DFT results

MnCl3 (P31) by r²SCAN+rVV10 => cell volume per atom 22.1 Å³/atom
Cs2KSb (F-43m), carriers: electrons by PBEsol, with HSE06's band energies => μ_e (best axis, full e–ph matrix elements) 180 cm2/V·s, n-type weighted mobility μ_n(m_d*/m_0)^(3/2) 14 cm2/V·s, τ_m (electrons) 20 fs, absolute value of the Seebeck coefficient S at n = 10¹⁸ cm⁻³ (n-type, same model) 290 μV/K, acoustic phonon contribution to electron resistivity (to the nearest 5%) 5 %, HSE06 electron DOS effective mass 0.18 m_0
SrCu2In (R-3m) by DFT (r2SCAN) => flat-surface solar absorptance 35 %, negative of the ratio of the real to the imaginary part of the permittivity at 555 nm 0.64, optical reflectivity at a wavelength of 555 nm 53 %, visible light transmittance of a film 10 nm thick 51 %, 555 nm reflectivity contrast between light polarizations 25 points, E_p,mid/E_p,max of the three principal plasma energies 1
NiSi4P3 (Pmm2) by DFT (PBEsol) => direction-averaged CLTE (PBEsol, full QHA, T = 300 K) 3.2 10⁻⁶/K, PBEsol percentage of the other modes' thermal expansion cancelled at room temperature by phonons that stiffen on expansion 37 %
Tl3OCl (P63/mmc) by a calculation of effective masses (r²SCAN on HSE06's structure, without spin-orbit coupling) => direction-averaged hole mass 0.60 m_0, DOS effective mass of electrons m_de 0.97 m_0, electron effective mass in the lightest direction 0.25 m_0, largest principal value of the conduction-band effective mass tensor 1.75 m_0, interband spacing to the next-higher band at the electron band edge 0.43 eV, hole density-of-states effective mass 1.56 m_0
BaScHO2 (P4/mmm) by r²SCAN+rVV10 => crystallographic density D_x 5.17 g/cm³, energy above the lowest-energy combination of other phases 47 meV per atom, E_coh per atom 5.65 eV/atom
Ga2B4O9 (C2/m) by DFT (r2SCAN) => ΔE_f -2.33 eV/atom
LaIr2B2C (I4/mmm) by isotropic Eliashberg theory in PBEsol => isotropic Eliashberg T_c 0.0 K
YbBeSi (P4/nmm) by DFT (r2SCAN) => phonon-limited resistivity at room temperature along the most conductive direction (r2SCAN) 29.52 μΩ cm, ratio of the largest to the smallest principal resistivity calculated with r2SCAN 1.59, phonon-limited resistivity at 77 K from the Ziman formula (r2SCAN) 4.98 μΩ cm, temperature coefficient of resistivity (TCR) due to electron-phonon scattering at room temperature, calculated with r2SCAN 0.382 % per K
ReBO4 (I41/amd) by DFT (r2SCAN) => crystallographic density D_x 8.21 g/cm³, energy above the lowest-energy combination of other phases 313 meV per atom, E_coh per atom 5.93 eV/atom
iron mononitride (F-43m) by DFT (r2SCAN) => magnetic moment per atom 0.00 Bohr magnetons per atom
Ca2Rh (Fm-3m) by anisotropic Eliashberg theory in PBEsol => T_c (aniso. Eliashberg) 0.0 K
α-bismuth telluride by r²SCAN+D3 => crystallographic density D_x 7.59 g/cm³, energy above the lowest-energy combination of other phases -64 meV per atom [observed: density = 7.65 g/cm³ (tellurobismuthite)]
ferroelectric rubidium dihydrogen phosphate by DD-r²SCANH with spin-orbit coupling => bandgap difference (lowest direct − fundamental, DD-r2SCANH) 0.00 eV
HgC2N3 (P-1) by optB86b-vdW => magnetic moment per atom 0.00 Bohr magnetons per atom
ZnSO4 (Pnma) by DFT (r2SCAN) => ΔE_f -1.57 eV/atom [observed: formation enthalpy = -983 kJ/mol (powder, standard thermochemical table)]
Nb3N4 (P-6m2) by isotropic Eliashberg theory in PBEsol => isotropic Eliashberg T_c 7.3 K
C15b CaMgNi4 by DFT (r2SCAN) => magnetic moment per atom 0.23 Bohr magnetons per atom
strontium trisulfide (P4bm) by DFT (r2SCAN) => crystallographic density D_x 3.34 g/cm³, energy above the lowest-energy combination of other phases 81 meV per atom
SrHg (Pm-3m) by DFT (r2SCAN) => magnetic moment per atom 0.00 Bohr magnetons per atom
K2HgSiS4 (I-4) by DFT (PBE) => cell volume per atom 27.4 Å³/atom
CaRhGeH (P-6m2) by DFT (r2SCAN) => crystallographic density D_x 5.93 g/cm³, energy above the lowest-energy combination of other phases 194 meV per atom, E_coh per atom 4.03 eV/atom, DOS at the Fermi level 0.57 per eV per atom
ThBr2Cl2 (C2/m) by r²SCAN+rVV10 => magnetic moment per atom 0.00 Bohr magnetons per atom
Zr2Rh (P6222) by r²SCAN, from the Fermi surface => ⟨ω_p⟩ 1.76 eV